{"compound": "KAgSiF6", "space_group": "F-43m", "method": "PBE0@PBE", "theoretical bandgap energy [eV]": 6.27}
{"compound": "Sn3TiS8", "space_group": "R-3m", "method": "DFT-r2SCAN", "V/N [Å³ per atom]": 22.8}
{"compound": "ZrTi3Se6Te2", "space_group": "Pm", "method": "PBE+D3(BJ)", "E_form [eV atom⁻¹]": -1.06}
{"compound": "wurtzite cadmium selenide", "space_group": "P63mc", "system": "ε_[0001] = +1%, uniaxial", "method": "PW91", "theoretical bandgap energy [eV]": 0.46, "measured": "unstrained CdSe (hexagonal, P63mc): band gap = 1.75 eV (293 K)"}
{"compound": "orthorhombic tridymite (silicon dioxide)", "space_group": "C2221", "system": "(001)-plane biaxial strain: +1%", "method": "DFT-PBE", "theoretical bandgap energy [eV]": 5.50, "measured": "unstrained SiO2 (amorphous, fused silica): band gap = 9.0 eV (298 K)"}
{"compound": "Zn3PBi", "space_group": "Pmm2", "method": "MACE-MPA-0 (machine-learned potential)", "remark": "without LO-TO splitting", "highest phonon wavenumber at q = 0 (without LO–TO splitting) [cm-1]": 260}
{"compound": "selenium (Se)", "space_group": "Pbam", "method": "PET-OMAD-S (machine-learned potential)", "remark": "doubtful: it includes the strain energy of another functional's geometry", "total-energy difference E − E_P3121 [meV/atom]": 95.02}
{"compound": "CrB-type YGe", "space_group": "Cmcm", "method": "DFT-r2SCAN", "V/N [Å³ per atom]": 22.7}
{"compound": "HfTaNbN3", "space_group": "Imm2", "system": "+1.2% uniaxial strain along [001]", "method": "DFT-PBE", "d_max from N to its first coordination shell [Å]": 2.403, "mean transverse strain ε_trans [%]": -0.345}
{"compound": "w-BN", "space_group": "P63mc", "system": "+1.5% uniaxial strain along [0001]", "method": "DFT-r2SCAN", "V/N [Å³ per atom]": 6.0, "measured": "unstrained BN (F-43m): volume = 5.91 Å³/atom (diffraction)"}
{"compound": "Cd2SeTe", "space_group": "R-3m", "system": "shear strain of +1.5% between the [1-100] and [0001] directions", "method": "DFT-r2SCAN", "electronic density of states near the Fermi level (within about 0.2 eV) [states/eV per atom]": 0.224, "⟨vF⟩ [10⁵ m/s]": 4.137, "energy difference ΔE with respect to the unstrained lattice [meV/atom]": 0.560, "shear stress [GPa]": 0.462}
{"compound": "Ba2Fe7Cd3O14", "space_group": "C2/m", "method": "PBE+U", "net spin moment [μB per atom]": 0.00}
{"compound": "HgInGaTe4", "space_group": "I-4", "system": "+1.5% biaxial strain in the (001) plane", "method": "HSE06@PBE", "theoretical smallest valence-to-conduction band gap at the same k-point [eV]": 1.158}
{"compound": "Ga4Sb3Bi", "space_group": "P-43m", "system": "(001)-plane biaxial strain: +1.6%", "method": "DFT-PBE", "electronic density of states near the Fermi level (within about 0.2 eV) [states/eV per atom]": 0.029, "energy difference ΔE with respect to the unstrained lattice [meV/atom]": 3.099, "mean in-plane stress (negative in compression) [GPa]": 1.058}
{"compound": "Ni2PdPtGe4", "space_group": "Pm", "system": "(001)-plane biaxial strain: +2%", "method": "DFT-PBEsol", "electronic density of states near the Fermi level (within about 0.2 eV) [states/eV per atom]": 0.276, "energy difference ΔE with respect to the unstrained lattice [meV/atom]": 7.455, "mean in-plane stress (negative in compression) [GPa]": 4.095}
{"compound": "TeMoO6", "system": "sheet, +3% biaxial strain in its plane", "method": "DFT-PBEsol", "remark": "doubtful", "shortest bond length from Te to its first coordination sphere [Å]": 1.765, "d_max from Te to its first coordination shell [Å]": 2.031}